Simulation summary

When Ag4WO4 (space group I4/mmm, No. 139) is calculated with HSE06@PBE, the theoretical minimum vertical band gap is 1.184 eV.

We ran DFT-PBEsol on the (010) facet of orthorhombic NiGe (space group Pnma, No. 62) (5.1 Å film) and found that its nearest-neighbor distance averaged over all atoms is 2.305 Å, its vertical distance between the film's topmost and bottommost nuclei is 3.313 Å and its shortest interatomic contact is 2.301 Å.

When the (11-20) facet of TaNbSi (space group P3m1, No. 156) (6.7 Å film) is calculated with DFT-PBE, the work function φ is 3.9 eV.

When the (110) surface of rutile WO2 (space group P42/mnm) (7.0 Å film) is calculated with DFT-PBE, the surface energy is 1.4 J m-2.

When a Ge atom occupying an As lattice site (Ge_{As}) in famatinite-type Cu3AsSe4 (1 in 4) is calculated with DFT-PBEsol, the unit-cell parameter a is 5.524 Å, the c-axis length is 10.98 Å, the average of the 4 shortest interatomic distances from the doping site is 2.419 Å and the volumetric strain based on volume per atom is -0.502 %.

We ran SevenNet-0 (machine-learned potential) on K2La2Si3CO12 (space group Pm, No. 6) and found that its formation energy is -2.5 eV per atom.

We ran DFT-PBEsol on a Cu atom occupying a Ge lattice site (Cu_{Ge}) in ordered RuGe0.5Si0.5 (space group P4/mmm, No. 123) (1 in 8) and found that its DOS within ~0.4 eV of EF is 0.273 states/eV per atom.

When the (110) facet of ZnSe (6.1 Å film) is calculated with HSE06@PBE, the theoretical electronic band gap is 2.8 eV. Experimentally, bulk ZnSe (zincblende, F-43m) has a band gap of 2.67 eV.

When a (001) film of ScAg2 (about 14 Å thick, with Au for the outermost Ag) is calculated with PW91, the DOS within ~0.2 eV of EF is 0.726 states/eV per atom.

When wurtzite MgO (space group P63mc) is calculated with hybrid DFT (HSE06), the theoretical widest band gap in the vicinity of the Fermi level is 5.097 eV and the theoretical highest occupied to lowest unoccupied eigenvalue gap is 5.097 eV. Experimentally, MgO (Fm-3m) has a band gap of 7.8 eV (direct).

We ran HSE06@PBE on the (001) facet of YNbO4 (space group P2/c, No. 13) (5.3 Å film) and found that its theoretical minimum vertical band gap is 5.966 eV. Experiment gives bulk YNbO4 (C2/c) a band gap of 4.1 eV.

We ran PET-OMat-S (machine-learned potential) on the (110) facet of FeCoNiAl (space group P4mm, No. 99) (8.1 Å film) and found that its surface energy is 1.8 J m-2.

We ran DFT-PBEsol on ordered Cd0.75Zn0.25Te (space group P-43m, No. 215) and found that its V/N is 33 Å³/atom.

We ran DFT-PBE on an As atom occupying a Ge lattice site (As_{Ge}) in WSiGe (space group Pmmn, No. 59) (1 in 8) and found that its unit-cell parameter a is 3.284 Å, its b-axis length is 8.081 Å, its c-axis length is 6.599 Å, its average of the 10 shortest interatomic distances from the doping site is 2.722 Å and its volumetric strain based on volume per atom is 0.316 %.

We ran revPBE on Sb substituting for Si (site 2 of 3) in ZrTi3Si3Ge (space group Pm) (under +2.4% of biaxial strain in the (001) plane (on the ordered crystal's own axes), 16.7% Sb) and found that its DOS within ~0.4 eV of EF is 0.529 states/eV per atom.

When the (100) facet of FeCoNi (space group Imm2, No. 44) (4.9 Å film) is calculated with DFT-PBE, the nearest-neighbor distance averaged over all atoms is 2.401 Å, the vertical distance between the film's topmost and bottommost nuclei is 3.588 Å and the shortest interatomic contact is 2.353 Å.

We ran PET-OMat-S (machine-learned potential) on the (10-10) facet of TiTaN2 (space group P-3m1, No. 164) (5.1 Å film) and found that its surface energy is 1.6 J m-2.

We ran RPBE on the (110) facet of B2 MgSc (5.0 Å film) (remark: doubtful) and found that its Fermi-level density of states is 1.654 states/eV per atom.

We ran RPBE on a neutral native C interstitial (C_{i}) in Hf2TiC3 (space group P-3m1, No. 164) (24-atom cell, from the pure elements) (remark: doubtful: it includes the strain energy of another functional's geometry) and found that its defect formation energy is 3.3 eV.

We ran PBEsol+D3(BJ) on the (110) facet of ordered Sr0.5Ca0.5Te (space group P4/mmm, No. 123) (16.2 Å film) and found that its theoretical electronic band gap is 1.8 eV.

When the (110) facet of rock salt CaTe (space group Fm-3m, No. 225) (4.5 Å film) is calculated with DFT (LDA), the EA is 2.8 eV. Experimentally, CaTe (Fm-3m) has an electron affinity of 3.53 eV (temperature dependence of conductivity and thermionic emission).

When the (001) surface of LiAlO2 (space group P41212) (9.4 Å film) is calculated with revPBE+D3(BJ), the EA is 2.3 eV.

We ran PET-MAD-S 1.6 (machine-learned potential) on GeSc2Se2Te2 (space group Imm2, No. 44) and found that its V/N is 27 Å³/atom.

When the (0001) facet of corundum-type In2O3 (space group R-3c, No. 167) (7.2 Å film) is calculated with DFT-PBEsol, the E_vac − E_VBM is 6.8 eV. When In2O3 (Ia-3) is measured, the ionisation energy is 8.15 eV.

We ran DFT (LDA) on Ca3GaAl2Sb (space group Imm2, No. 44) and found that its DOS within ~0.2 eV of EF is 0.375 states/eV per atom.

When Mg3CuAg4 (space group C222, No. 21) is calculated with DFT (LDA), the theoretical electronic band gap is 0.0 eV.

When a sheet of GeTiO3 (space group R-3) (2 layers) is calculated with r2SCAN+rVV10, the thickness d from the bottommost to the topmost atom is 10.56 Å.

When ordered Sn0.25Si0.25Ge0.5 (space group P3m1, No. 156) is calculated with PET-OMat-S (machine-learned potential), the V/N is 26 Å³/atom.

We ran optB88-vdW on the (110) facet of chalcopyrite CdSnP2 (space group I-42d, No. 122) (4.2 Å film) and found that its surface energy is 0.6 J m-2.

When SnGeSb4Te8 (space group R-3m, No. 166) is calculated with optB88-vdW, the bulk modulus B is 32 GPa.

When the (10-10) facet of YSc2N3 (space group P-3m1, No. 164) (11.3 Å film) is calculated with DFT-PBEsol, the surface energy is 3.1 J m-2.

When CdMnTe2 (space group P3m1) is calculated with MACE-MPA-0 (machine-learned potential) (remark: not the ground state), the V/N is 35 Å³/atom.